Computed values

When the trigonal As2 Ga2 In1 Sb1(112̄0) surface in P3m1 (6.4 Å thick film) is calculated with HSE06, the computed lowest direct band-gap energy E_dir is 1.222 eV.
When the orthorhombic Cl1 F1 O1 Pb2(110) surface in Cmme (8.0 Å thick film) is calculated with PBE, the computed lowest direct band-gap energy E_dir is 2.553 eV.
We ran PBE+D3 on anticotunnite rubidium sulphide and found that its computed lowest direct band-gap energy E_dir is 2.188 eV.
When the orthorhombic ordered Mg₀.₅Zn₀.₅F₂(100) surface in Cmmm (16.8 Å thick film) is calculated with PBE0@PBE, the computed lowest direct band-gap energy E_dir is 7.489 eV.
Measurements on bulk Te (hexagonal, P3121) find a band gap of 0.33 eV. We ran HSE03 on the trigonal tellurium(0001) surface in P3₁21 (6.0 Å thick film) and found that its computed lowest direct band-gap energy E_dir is 1.343 eV.
When trigonal Ga2 In1 P3 in P3m1 is calculated with HSE06@PBE, the computed lowest direct band-gap energy E_dir is 1.824 eV.
Measurements on In0.75Al0.25P (alloy, P63mc) find a band gap of 2.05 eV (nanostructure, 300 K, cathodoluminescence). When trigonal ordered In₀.₇₅Al₀.₂₅P in P3m1 is calculated with HSE06@PBE, the computed lowest direct band-gap energy E_dir is 1.865 eV.
Measurements on AgGaS2 (I-42d) find a band gap of 2.73 eV (chalcopyrite, 300 K). We ran PBE0@PBE on chalcopyrite AGS and found that its computed lowest direct band-gap energy E_dir is 2.945 eV.